Cs2PdC2 (P-3m1): theory against experiment

Volume
- calculated, PBE+rVV10L: 29.29 Å³/atom
- calculated, rSCAN: 29.53 Å³/atom
- calculated, GGA-PBEsol: 28.28 Å³/atom
- calculated, HSE06: 29.86 Å³/atom
- calculated, GGA-PBE: 30.28 Å³/atom
- calculated, r²SCAN: 29.48 Å³/atom
- calculated, r²SCAN+rVV10: 28.65 Å³/atom
- calculated, LDA: 26.84 Å³/atom
- calculated, r²SCAN+D3(BJ)-ATM: 29.01 Å³/atom
- calculated, PET-MAD-S 1.6+D3(BJ) (machine-learned potential): 28.7 Å³/atom
- calculated, PET-OMAD-S+D3(BJ) (machine-learned potential): 26.86 Å³/atom
- calculated, MACE-MPA-0 (machine-learned potential): 29.88 Å³/atom
- calculated, PET-OMAD-S (machine-learned potential): 28.21 Å³/atom
- calculated, PET-MAD-S 1.6 (machine-learned potential): 29.36 Å³/atom
- lab: 29.02 Å³/atom (diffraction)

Lattice constant a
- calculated, HSE06: 5.706 Å
- calculated, GGA-PBE: 5.74 Å
- calculated, LDA: 5.458 Å
- calculated, r²SCAN: 5.674 Å
- calculated, GGA-PBEsol: 5.588 Å
- lab: 5.633 Å (X-ray powder diffraction)
- lab: 5.624 Å (X-ray powder diffraction)

Lattice constant c
- calculated, LDA: 5.203 Å
- calculated, GGA-PBE: 5.307 Å
- calculated, GGA-PBEsol: 5.243 Å
- calculated, r²SCAN: 5.275 Å
- calculated, HSE06: 5.295 Å
- lab: 5.298 Å (X-ray powder diffraction)

Highest zone-center phonon (calculated without LO-TO splitting)
- calculated, GGA-PBE: 1814 cm⁻¹
- calculated, PET-OMat-S (machine-learned potential): 1829 cm⁻¹
- calculated, PET-OMAD-S (machine-learned potential): 1821 cm⁻¹
- calculated, PBE+rVV10L: 1815 cm⁻¹
- calculated, LDA: 1862 cm⁻¹
- calculated, GGA-PBEsol: 1824 cm⁻¹
- calculated, r²SCAN: 1860 cm⁻¹
- lab: 1841 cm⁻¹ (powder, Raman)